Computed values

Within rVV10, Ti2SSeTe2 in P3m1 (-1.2% biaxial strain in the (0001) plane) is found to have a cell volume per atom of 24.4 Å3/atom.
Rb2Zn2OSeS in Cm was studied in PBEsol, where its hole eff. mass (directional harmonic avg.) equals 0.652 m_0, its Voigt–Reuss–Hill shear modulus equals 19.59 GPa, its modulus of elasticity (Hill average) equals 48.84 GPa, its highest zone-center phonon frequency of the computed cell equals 637.2 cm-1, its ΔE_mix vs. C2/m Rb2Zn2OS2 and C2/m Rb2Zn2OSe2 equals 4.316 meV atom⁻¹ and its ν_H equals 0.246.
CsMgAgS2 in Cmme (+1.5% biaxial strain in the (010) plane) was studied in PBEsol (remark: without LO-TO splitting), where its highest phonon wavenumber at q = 0 (without LO–TO splitting) equals 374 cm-1.
BaCu2SiSe2Te2 in C2 was studied in PBEsol, where its lowest zone-center optical phonon frequency (negative if imaginary) equals 37.10 cm-1.
Mn2Fe2PdNi in P2/m was studied in optPBE-vdW, where its cell volume per atom equals 13.2 Å3/atom.
La3O4At in P4/mmm was studied in HSE06, where its calculated electronic band gap equals 3.88 eV.
Within PET-OMAD-S (machine-learned potential), SnGeSi6 in P-42m (+2.4% biaxial strain in the (001) plane, other dimensions held) is found to have a strain energy per atom of 13.00 meV atom⁻¹ and an average in-plane stress (tensile positive) of 3.772 GPa.
Within mBEEF, Na3CdH5 in I4/mcm is found to have a cell volume per atom of 13.9 Å3/atom.
Ge5C3 in I-42m was studied in SCAN+rVV10, where its ΔE_f equals 0.52 eV atom⁻¹.
Ni9CdIn2 in P-3m1 (on the lattice of Pt9CdIn2) was studied in r²SCAN, where its lowest zone-center optical phonon frequency (negative if imaginary) equals -77.00 cm-1.
Within N12, KTlS in P3m1 is found to have a single-crystal elastic constant C13 of 8.87 GPa, a single-crystal elastic constant C33 of 21.29 GPa, a single-crystal elastic constant C44 of 6.09 GPa, a ν_H of 0.289, a polycrystalline longitudinal sound velocity of 2.209 km/s and a v_t (polycrystal) of 1.203 km/s.
Within r²SCAN, zinc-blende GaN in F-43m (-0.8% biaxial strain in the (001) plane) is found to have a cell volume per atom of 11.4 Å3/atom. In experiments on unstrained GaN (P63mc), the volume is 11.52 Å³/atom (diffraction).
Within r²SCAN, Cd4MgSe2Te3 in Imm2 is found to have a hole eff. mass (directional harmonic avg.) of 0.315 m_0.
YSc2In3S6 in C2/m was studied in r²SCAN+SOC, where its ΔE_f equals -1.56 eV atom⁻¹.
Hf2WAl3 in R-3m (+3% uniaxial strain along [0001]) was studied in r²SCAN, where its avg. transverse strain ε_T equals -0.714 %.
hexagonal perovskite Ba5Ta4O15 (+1.6% uniaxial strain along [1-100]) was studied in HSE06, where its lowest zone-center optical phonon frequency (negative if imaginary) equals 53.12 cm-1.